First-principles data

ordered Ge0.25Si0.75O2 (P3, No. 143), -1.5% isotropic strain within the (0001) plane by DFT (PBEsol) => m_e* 1.38 m_0
CdMn4S5 (R-3m), +0.75% biaxial strain in the (0001) plane by DFT (PBEsol) (remark: doubtful) => E(ε) − E(0) 0.598 meV atom⁻¹
Al1 B1 N4 Sc2 (Cm, No. 8) by DFT (PBEsol) => mass density 3.463 g/cm^3, mean distance to the closest neighbouring atom 1.761 angstrom, unit cell dimension a 10.71 angstrom, b 3.221 angstrom, lattice parameter c 6.013 angstrom, lattice angle β of the conventional cell 121.8 °
BN (boron nitride) (Fmm2, No. 42), -3% axial strain in the [010] direction by rev-vdW-DF2 => cell volume per atom 9 Å³/atom; vs expt.: unstrained BN (F-43m): volume 5.91 Å³/atom (diffraction)
Co1 Hf1 Ni1 Si2 (I-4m2, No. 119), +3% [001] uniaxial strain, lateral dimensions fixed by DFT (PBE) => total magnetic moment per atom 0.1 μB per atom
ordered Hf0.5Ti0.5VO4 (Imm2, No. 44) by DFT (PBE) => density of states N(E) averaged over approximately E_F ± 0.4 eV 0.313 states/eV per atom, near-E_F spin polarization 95.01 %, max. atomic spin moment m_s 1.153 μ_B
MoW2N3 (P-62c), +2% biaxial strain in the (11-20) plane, other dimensions held by DFT (PBEsol) => computed bandgap 0.0 eV
W2SSe3 (P3m1) by GFN1-xTB (tight binding) => cell volume per atom 18 Å³/atom
WO2 (tungsten dioxide), freestanding sheet by DFT (PBEsol) => ionization energy 6.3 eV
TiO2 (titanium dioxide) (P3_121, No. 152), +0.5% axial strain in the [0001] direction by DFT-LDA => computed lowest direct bandgap 3.283 eV; vs expt.: unstrained TiO2 (anatase, I41/amd): smallest direct gap 3.98 eV (experiment quoted from earlier work)
gamma-MgH2 (Pbcn), +2% biaxial strain in the (001) plane by DFT (PBE) => distance from Mg to its farthest first-shell neighbor 2.034 angstrom, strain component in the direction normal to (001) -1.066 %
SrZn2As2 (P4/nmm) by DFT (PBE) (remark: doubtful: it includes the strain energy of another functional's geometry) => formation energy -0.5 eV/atom
As1 Nb6 P5 (Cm, No. 8), +2% axial strain in the [001] direction by DFT (PBE) => cell volume per atom 16 Å³/atom
Co3 Ga2 Mn3 (R-3m, No. 166), +2.4% (0001) biaxial strain, out-of-plane dimension fixed by MACE-MPA-0 (machine-learned potential) => E(ε) − E(0) 14.53 meV atom⁻¹, mean in-plane stress (negative in compression) 7.386 GPa
BaSrTi2O6 (P4/mmm), +2.4% biaxial strain in the (110) plane by DFT (PBEsol) => m_e* 0.58 m_0
V1 W1 Zr1 (Imma, No. 74), -1.5% isotropic strain within the (001) plane by DFT (PBE) => density of states N(E) averaged over approximately E_F ± 0.2 eV 1.152 states/eV per atom, E(ε) − E(0) 5.366 meV atom⁻¹, mean in-plane stress (negative in compression) -3.380 GPa
B2 C3 Th3 (P2/m, No. 10), -1% axial strain in the [001] direction by r2SCAN meta-GGA => distance from Th to its farthest first-shell neighbor 3.050 angstrom, mean lateral strain ε_lat 0.192 %
As1 I1 W1 (P-6m2, No. 187) by rev-vdW-DF2 => formation energy 0.3 eV/atom
NbSiC2 (P3m1) by PET-OMat-S (machine-learned potential) => formation energy 0.1 eV/atom
Ba2N (R-3m) by PET-MAD-S 1.6 (machine-learned potential) => cell volume per atom 34 Å³/atom; vs expt.: volume 35.03 Å³/atom (293 K, diffraction)
CuAu-ordered CuInS2 (P-4m2) by DFT (PBEsol) => formation energy -0.5 eV/atom; vs expt.: CuInS2 (I-42d): formation enthalpy -221.7 kJ/mol
ordered GeS0.5Se0.5 (Pmn2_1, No. 31), +1.6% isotropic strain within the (010) plane by rev-vdW-DF2 => E(ε) − E(0) 3.016 meV atom⁻¹, mean in-plane stress (negative in compression) 1.417 GPa
Hf1 S1 Se1, freestanding sheet, +2% in-plane biaxial strain by PET-MAD-S 1.6 (machine-learned potential) => E(ε) − E(0) 8.152 meV atom⁻¹, average in-plane stress σ_2D (+ tensile, − compressive) 1.569 N/m
CuSnO2 (P4mm) by PBE+D3(BJ) => density of states N(E) averaged over approximately E_F ± 0.2 eV 0.461 states/eV per atom, ⟨v_F⟩ 3.225 10⁵ m/s